Calculated properties

We ran PET-MAD-S 1.6 (machine-learned potential) on SnBi4S7 [Cm] and found that its V/N is 26.7 A^3/atom.
We ran SevenNet-l3i5 (machine-learned potential) on BaCaAg2SeTeF2 [Imm2] and found that its V/N is 22.7 A^3/atom.
When Zr2NbAg [P4/mmm] is calculated with DFT (r2SCAN), the V/N is 20.3 A^3/atom.
When Y6PdPtAg4 [I4/mmm] is calculated with MACE-MPA-0 (machine-learned potential), the V/N is 23.4 A^3/atom.
We ran DFT (r2SCAN) on TaO2 [P21/c] and found that its V/N is 11.7 A^3/atom. In experiments on TaO2 (I41/a), the volume is 11.31 Å³/atom (diffraction).
We ran hybrid DFT (HSE06) on SmTlSe2 [R-3m] and found that its V/N is 30.4 A^3/atom.
We ran DFT (r2SCAN) on yavapaiite-type BaHfP2O8 and found that its V/N is 14.8 A^3/atom.
We ran DFT (r2SCAN) on Ta3NbNi4Si4 [Pm] and found that its V/N is 13.3 A^3/atom.
We ran SevenNet-0+D3(BJ) (machine-learned potential) on Ti2GeO6 [P42/mnm] and found that its V/N is 10.2 A^3/atom.
When Ni3PtCu12 [Im-3m] is calculated with EAM (force field), the V/N is 11.6 A^3/atom.
We ran PET-OMat-S (machine-learned potential) on Sc3Pt4In [R-3m] and found that its V/N is 18.1 A^3/atom.
We ran DFT (PBEsol) on Co4PdPt4Ni4 [I4/m] and found that its V/N is 12.3 A^3/atom.
When KMnF4 [P21/c] is calculated with DFT (r2SCAN), the V/N is 14.2 A^3/atom. In experiments on KMnF4 (P21/c), the volume is 14.23 Å³/atom (diffraction).
We ran r2SCAN+rVV10 on Mo2STe3 [Pmn21] and found that its V/N is 23.9 A^3/atom.
We ran DFT (PBEsol) on Sc3Ru2Al [P4/mmm] and found that its V/N is 17.0 A^3/atom.
We ran DFT (r2SCAN) on Na3LiRu4O8 [C2/m] and found that its V/N is 9.6 A^3/atom.
We ran DFT (PBEsol) on Sc3CuZnCd2Si2 [Amm2] and found that its V/N is 17.4 A^3/atom.
When BeCd2O3 [Cmc21] is calculated with DFT (PBEsol), the V/N is 12.0 A^3/atom.
When Ca2GaSi [Amm2] is calculated with MACE-MPA-0 (machine-learned potential), the V/N is 25.1 A^3/atom.
We ran DFT (PBEsol) on LiI [P63mc] and found that its V/N is 31.8 A^3/atom. Experimentally, LiI (Fm-3m) has a volume of 27.00 Å³/atom (diffraction).
We ran hybrid DFT (HSE06) on Zn3SnSi2O9 [C2] and found that its V/N is 14.3 A^3/atom.
We ran MACE-MPA-0 (machine-learned potential) on La8Ir3 [R-3] and found that its V/N is 33.0 A^3/atom.
We ran SevenNet-0 (machine-learned potential) on VCr2Co3Rh2 [C2/m] and found that its V/N is 12.1 A^3/atom.
When L12 NbRu3 is calculated with DFT (r2SCAN), the V/N is 14.5 A^3/atom.
We ran hybrid DFT (HSE06) on Nb2Co3Ir3 [Fmmm] and found that its V/N is 13.3 A^3/atom.
We ran hybrid DFT (HSE06) on Sn2ZnO3 [Pmn21] and found that its V/N is 20.0 A^3/atom.
We ran MACE-MPA-0 (machine-learned potential) on CuCoAl [P-62m] and found that its V/N is 12.1 A^3/atom.
When ZrRhGa [Amm2] is calculated with PET-MAD-S 1.6 (machine-learned potential), the V/N is 16.9 A^3/atom.
When Mg2SiO4 [Fd-3m] is calculated with DFT (PBEsol), the V/N is 9.4 A^3/atom. As measured, Mg2SiO4 (Fd-3m) has a volume of 9.36 Å³/atom (diffraction).
When HfZrIrGa3 [R3m] is calculated with PET-OMat-S (machine-learned potential), the V/N is 17.0 A^3/atom.
When Cd4Sn3GeAs8 [C2] is calculated with PET-MAD-S 1.6 (machine-learned potential), the V/N is 27.6 A^3/atom.
We ran PET-OMat-S (machine-learned potential) on MnHgSe2 [R-3m] and found that its V/N is 25.0 A^3/atom.